With PBEsol+DMFT, we obtain for Co4Ni in Immm a maximum long-time d-shell magnetic moment in the paramagnetic phase of 0.799 μ_B, a maximum equal-time d-shell moment of 1.617 μ_B and a quasiparticle mass renormalization of 2.179.

Calculations on trigonal Sc2Se in P-3m1 with rev-vdW-DF2 yield an E_f of -1.0 eV atom⁻¹.

With PET-OMAD-S (machine-learned potential), we obtain for trigonal Cd2SSe in P3m1 (+2.25% shear deformation between [11-20] and [1-100]) a strain energy E_s of 0.621 meV atom⁻¹ and a shear stress τ of 0.333 GPa.

Calculations on hexagonal C2GePTi4 in P-6m2 with PET-MAD-S 1.6 (machine-learned potential) (remark: without LO-TO splitting) yield a highest optical phonon frequency at Γ of 578 cm^-1.

Calculations on MgAg2HfSe4 in I-4 with PET-OMat-S (machine-learned potential) yield an E_f of -0.8 eV atom⁻¹.

Calculations on tetragonal BaHfLi2Se4 in I-42m with GGA-PBEsol yield a calculated minimum direct energy gap of 2.385 eV.

Calculations on tetragonal Au2InZr3 in P4/mmm (-1% uniaxial deformation along [001]) with DFT-LDA (remark: doubtful) yield a strain energy E_s of 0.304 meV atom⁻¹.

With r²SCAN, we obtain for orthorhombic O8Ru2TaV in Imm2 (+2.4% isotropic strain within the (010) plane) a DOS within ~0.4 eV of E_F of 0.430 states/eV per atom and an average in-plane stress (tensile positive) of 11.67 GPa.

With PET-OMat-S (machine-learned potential), we obtain for monoclinic AlB8InP6Sb4 in Pm a volume of 17 Å3/atom.

With TM, we obtain for FrKScAgCl6 in F-43m an E_f of -1.9 eV atom⁻¹.

With GGA-PBEsol, we obtain for Sc4AsTe3 in Cmmm a DOS within ~0.2 eV of E_F of 0.543 states/eV per atom.

With rev-vdW-DF2, we obtain for tetragonal Co2CrS4 in I-42m a calculated energy gap of 0.0 eV.

Calculations on trigonal HfTe6TiV in P3m1 (+1.6% isotropic strain within the (0001) plane) with PBEsol+SOC yield a DOS within ~0.2 eV of E_F of 0.611 states/eV per atom, a maximum atom-resolved spin moment of 1.505 μ_B and a maximum absolute m_orb over all atomic sites of 0.038 μ_B.

With GGA-PBEsol, we obtain for Rb2AgAuH6 in I4/mmm a c33 of 30.52 GPa, a c44 of 14.92 GPa, a Poisson's ratio (Voigt–Reuss–Hill average) of 0.224, a polycrystalline P-wave velocity of 2.529 km/s, a polycrystalline transverse sound velocity of 1.508 km/s and a θ_D from the mean sound velocity of 201.1 K.

With HSEsol, we obtain for orthorhombic IrPSi in Pmn2_1 (+1.5% isotropic strain within the (010) plane) a calculated energy gap of 0.6 eV.

Calculations on Heusler Co2FeGe in Fm-3m (-2% isotropic strain within the (110) plane) with r²SCAN (remark: doubtful: the average over energy may be far from the value at the Fermi level itself, and can even change the other way) yield a DOS within ~0.2 eV of E_F of 0.171 states/eV per atom, an avg. Fermi velocity v_F of 8.894 10⁵ m/s and a near-E_F spin polarization of 70.77 %.

Calculations on 2H-tungsten diselenide in P6_3/mmc with DFT-LDA yield a calculated energy gap of 0.8 eV. In experiments on WSe2 (P63/mmc), the band gap is 1.2 eV (layer-type).

With GGA-PBEsol, we obtain for tetragonal CdSe5Sn4 in I4/mmm an E_f of -0.4 eV atom⁻¹.

Calculations on rhombohedral CrH6La in R-3m with r²SCAN (remark: not the ground state) yield a density ρ of 4.259 g/cc, an average nearest-neighbor distance ⟨d_NN⟩ of 1.794 Å, a unit-cell parameter a of 4.636 Å, a unit-cell edge length c of 12.38 Å and a mean bond length between the Cr site and its 6 nearest neighbours of 1.685 Å.

With GGA-PBEsol, we obtain for triclinic Ag12NiPt in P-1 an E_f of 0.0 eV atom⁻¹.

Calculations on Mg2Zn3SSe4 in R3m with MACE-MPA-0 (machine-learned potential) yield a softest optical mode frequency at q = 0 (negative if unstable) of 31.90 cm^-1.

Calculations on Ti2NiZn5 in I4/mmm (+1% biaxial strain in the (110) plane) with r²SCAN+rVV10 yield a DOS within ~0.2 eV of E_F of 0.641 states/eV per atom, a strain energy E_s of 1.043 meV atom⁻¹ and an average in-plane stress (tensile positive) of 1.196 GPa.

With OFR2, we obtain for rhombohedral GaGe3Mn4 in R3 a magnetic moment per atom of 1.2 μ_B/atom.

Calculations on ZnAl2Se4 in R-3m with rev-vdW-DF2 yield a volume of 24 Å3/atom. Measurements on ZnAl2Se4 (I-4) find a volume of 23.58 Å³/atom (diffraction).